Computed values

formula & symmetry & experimental value & theory & remark & result \\
\hline
Ti3Pt4Ge4 & P-43m, cubic & - & DFT (r2SCAN) & - & volume 18.8 Å³/atom \\
LiCrGe2O6 & R3, rhombohedral & - & DFT (r2SCAN) & - & magnetic moment 0.00 μB/atom \\
Mg3Fe2H14 & P-3, trigonal & - & DFT (r2SCAN) & - & formation energy -0.10 eV/atom \\
Ba2HfSnO6 & P4/mmm, tetragonal & - & DFT (r2SCAN) & - & density 7.74 g/cm³; cohesive energy 6.15 eV/atom \\
La2NiFeO6 & C2/m, monoclinic & - & r2SCAN+U & the magnetic order is undecided & largest atomic moment 3.73 μB; magnetisation 0.59 T; size of the spin polarisation at Fermi level 100 %; lead of parallel spins over the best other order 4 meV per magnetic atom \\
K2P2S6 & Immm, orthorhombic & - & r2SCAN+rVV10 & - & bulk modulus 17 GPa \\
RbGd2CuSe4 & Cmcm, orthorhombic & - & DFT-PBE & - & formation energy -1.53 eV/atom \\
SrOsO2N & P2/m, monoclinic & - & DFT (r2SCAN) & the magnetic order is undecided & magnetic moment 0.00 μB/atom \\
antimony sesquioxide (Sb2O3) & R3m, rhombohedral & Sb2O3 (Fd-3m): volume = 17.34 Å³/atom (diffraction) & r2SCAN+D4 & - & volume 21.8 Å³/atom \\
dirubidium manganese tetrafluoride (Rb2MnF4) & I4/mmm, tetragonal & - & r2SCAN+rVV10 & - & volume 17.3 Å³/atom \\
Na2TeI6 & P-31m, trigonal & - & hybrid DFT (HSE06) & - & computed least direct gap 2.46 eV \\
KCoIO6 & C2/c, monoclinic & - & r2SCAN+U & - & volume 14.4 Å³/atom \\